Simulation summary

r2SCAN gives orthorhombic PbMgSn₃Se₂Te₃ (Amm2) (+0.5% isotropic strain within the (001) plane) a calculated lowest direct bandgap of 0.377 eV.
In experiments on MgGeO3 (Pbca), the optical gap is 5.68 eV (polycrystal, 295 K, diffuse reflectance). HSE06+D3 predicts that monoclinic MgGeO₃ (P2₁/m) has a calculated lowest direct bandgap of 5.400 eV and a harmonic average of the effective mass of holes over crystal directions of 2.828 m₀.
B3PW91 gives orthorhombic RuGa₂ (Fddd) (-0.5% isotropic strain within the (001) plane) a calculated lowest direct bandgap of 1.790 eV.
PBE0 gives rhombohedral CdZn₃Se₃Te (R3m) a calculated lowest direct bandgap of 2.215 eV.
HSE06 gives rhombohedral SrGeF (R-3m) a calculated lowest direct bandgap of 1.113 eV.
M11 predicts that orthorhombic AuAlSTe (I2₁2₁2₁) has a calculated lowest direct bandgap of 5.506 eV.
In the lab, unstrained WO3 (P21/c) shows a smallest direct gap of 3.5 eV (direct optical gap, photoelectrochemical). TPSSh predicts that tetragonal WO₃ (P4/ncc) (+1.5% [001] uniaxial strain) has a calculated lowest direct bandgap of 1.859 eV and a median photon energy of the optical transitions of 5.541 eV.
HSE06 predicts that tetragonal CsRb₂ReO₄ (I-4) has a calculated lowest direct bandgap of 3.327 eV.
r2SCAN predicts that tetragonal Li₂CN₂ (I4/mmm) (+1% (001) biaxial strain, out-of-plane dimension fixed) has a calculated lowest direct bandgap of 4.045 eV.
HSE06 gives rhombohedral In₂Ga₅P₆Sb (R3m) (+2.25% isotropic strain within the (0001) plane) a calculated lowest direct bandgap of 0.672 eV, an E_strain of 11.12 meV atom⁻¹ and an average in-plane stress (σ_xx + σ_yy)/2 (tensile > 0) of 3.442 GPa.
In experiments on MoSe2 (P63/mmc), the smallest direct gap is 1.55 eV (single crystal, 300 K, A exciton transition energy, exciton binding not added, piezoreflectance). LDA gives 3R-MoSe₂ (R3m) a calculated lowest direct bandgap of 1.552 eV.
r2SCAN gives monoclinic Ag₂AlGaS₂Te₂ (C2) a calculated lowest direct bandgap of 1.375 eV.
r2SCAN+D3(BJ) predicts that monoclinic S₂As₂O₉ (P2₁/c) (at a pressure of 0.5 GPa) has a calculated lowest direct bandgap of 4.957 eV.
r2SCAN gives monoclinic Mg₃Al₂SiO₈ (Cm) a calculated lowest direct bandgap of 4.443 eV.
HSE06 gives monoclinic CaMgHg₂Zn₃S₇ (Cm) (at a pressure of 2 GPa) a calculated lowest direct bandgap of 2.482 eV.
HSE06 predicts that tetragonal Sr₄PBiS (I4mm) (at a pressure of 3 GPa) has a calculated lowest direct bandgap of 1.264 eV and a harmonic average of the effective mass of holes over crystal directions of 0.531 m₀.